formula, space group, system, functional, remark, result, measured
Sc2InGaSe6, R3, -, r2SCAN, -, orientationally averaged effective hole mass (harmonic average) 1.271 m_0, -
anticotunnite Na2S, -, -, PBEsol, doubtful: it includes the strain energy of another functional's geometry, E − E(Fm-3m) 29.44 meV/atom, -
chalcopyrite ZnGeAs2, -, uniaxial strain ε = -2% along [001], CHGNet 0.3.0 (machine-learned potential), -, cell volume per atom 24 Å3/atom, unstrained ZnGeAs2 (I-42d): volume = 22.40 Å³/atom (diffraction)
Bi1 Cl1 Se1, Pnma, -, r2SCAN, -, orientationally averaged effective hole mass (harmonic average) 0.899 m_0, -
Cs1 Mo2 O8 V1, P-3m1, -, PBE0, -, calculated E_g 0.0 eV, -
SnGe2SeTe2, P3m1, -1.5% biaxial strain in the (0001) plane, PBEsol, -, lattice parameter along the a axis 4.108 Å; c 10.59 Å; mass per unit volume 6.418 g cm⁻³; average nearest-neighbor distance 2.821 Å; shortest Te–neighbor distance in the first coordination shell 2.819 Å; longest Te bond length in the first coordination shell 3.088 Å, -
Ba1 O6 Pb1 Zr2, Pmm2, "+3% (001) biaxial strain, out-of-plane dimension fixed", PBE, doubtful, orientationally averaged effective hole mass (harmonic average) 1.749 m_0, -
Cd3 Mg1 S3 Se1, R3m, -, r2SCAN, -, calculated E_g 1.9 eV, -
C3 Si1, P-4m2, -, GW (G₀W₀@PBE), -, calculated minimum vertical band gap 2.712 eV, -
Nb1 Ru3 Ta2, P4/mmm, under biaxial strain of -1% in the (001) plane, PET-OMAD-S (machine-learned potential), -, cell volume per atom 15 Å3/atom, -
Li3 Nb1 S4, P-43m, under biaxial strain of +2.25% in the (001) plane, r2SCAN, without LO-TO splitting, highest optical phonon frequency at Γ 482 cm⁻¹, -
Mo1 Te4 W1, P-3m1, -, PBEsol, doubtful, orientationally averaged effective hole mass (harmonic average) 1.397 m_0, -
C3 Ge1 Sn4, P-43m, -, MACE-MPA-0 (machine-learned potential), -, frequency of the lowest Γ-point optical mode (negative values denote imaginary frequencies) 94.55 cm⁻¹, -
CdZnSc4O8, F-43m, -, SevenNet-0 (machine-learned potential), -, cell volume per atom 13 Å3/atom, -
Al1 Ga4 N6 Y1, Cm, -, PBE0@PBE, -, calculated E_g 3.9 eV, -
Au4InBi, R3, -, PET-OMAD-S (machine-learned potential), -, ΔH_f -0.1 eV atom⁻¹, -
Cu1 Mg4 O5, I4/mmm, under biaxial strain of -2% in the (001) plane, PBEsol, -, lattice parameter along the a axis 2.913 Å; c 21.39 Å; mass per unit volume 4.403 g cm⁻³; average nearest-neighbor distance 2.060 Å; shortest O–neighbor distance in the first coordination shell 2.060 Å; longest O bond length in the first coordination shell 2.161 Å, -
Cd1 Ge1 O5 V1, C2/c, -, PBE+U, -, lattice parameter along the a axis 6.711 Å; length of lattice vector b 8.912 Å; c 7.161 Å; lattice parameter β (conventional cell) 113.8 degrees, -
CuPt-ordered InGaSb2, R3m, -, PBEsol, without LO-TO splitting, highest optical phonon frequency at Γ 207 cm⁻¹, -
Ca1 In2 Si2, P4mm, under biaxial strain of +2% in the (001) plane, AM05, -, calculated E_g 0.0 eV, -
Mg2Bi2O7, C2/m, -, HSE06@PBE, -, calculated minimum vertical band gap 1.925 eV, -
Cd1 Hg4 S5, I-4m2, "uniaxial ε_[110] = +4.5%, ε_⊥ = 0", LDA, -, "elastic strain energy 11.56 meV/atom; σ (uniaxial, tension positive) 3.277 GPa", -
rock-salt TiC, Fm-3m, +1.5% biaxial strain in the (001) plane, PBEsol, -, cell volume per atom 10 Å3/atom, unstrained TiC (Fm-3m): volume = 10.13 Å³/atom (diffraction)
Pb2HfTiO6, P4/mmm, -, r2SCAN, -, calculated minimum vertical band gap 1.996 eV, -
Ge1 Si1, P3m1, "uniaxial ε_[0001] = +1.5%, ε_⊥ = 0", GFN1-xTB (tight binding), -, frequency of the lowest Γ-point optical mode (negative values denote imaginary frequencies) 38.97 cm⁻¹, -
MoPdGe, P4/nmm, -, PBE, -, mass per unit volume 9.405 g cm⁻³; average nearest-neighbor distance 2.609 Å; lattice parameter along the a axis 3.798 Å; c 6.732 Å; average nearest-neighbor distance at the 12-coordinate Mo site 2.773 Å, -
LiIrAl2, Fm-3m, -, PET-OMat-S (machine-learned potential), -, longitudinal wave velocity of the polycrystalline aggregate 5.319 km/s; S-wave velocity of the polycrystalline material 2.819 km/s; Θ_D (elastic) 391.6 K, -
Cs1 K2 O8 Sc1 V2, P-3m1, uniaxial strain ε = -2% along [11-20], PBE, -, "elastic strain energy 2.398 meV/atom; σ (uniaxial, tension positive) -2.167 GPa", -
C1 Ge2 O6, C222, -, MACE-MPA-0 (machine-learned potential), without LO-TO splitting, highest optical phonon frequency at Γ 1066 cm⁻¹, -
Co2PtNi2, R3m, -, LDA (VWN), -, "near-Fermi-level density of states (DOS, window half-width ≈ 0.2 eV) 1.208 states/eV per atom; spin polarization near E_F -71.76 %; largest local magnetic moment (spin contribution) 1.746 Bohr magnetons", -
F6 Ni2 O1 Pb2, Fd-3m, -, PBE+U, -, largest local magnetic moment (spin contribution) 1.840 Bohr magnetons, -
In1 O4 P1, P3_121, +1.5% shear deformation between [1-100] and [11-20], r2SCAN, doubtful: the result may have an error that comes from the set-up or the analysis, orientationally averaged effective hole mass (harmonic average) 6.067 m_0, -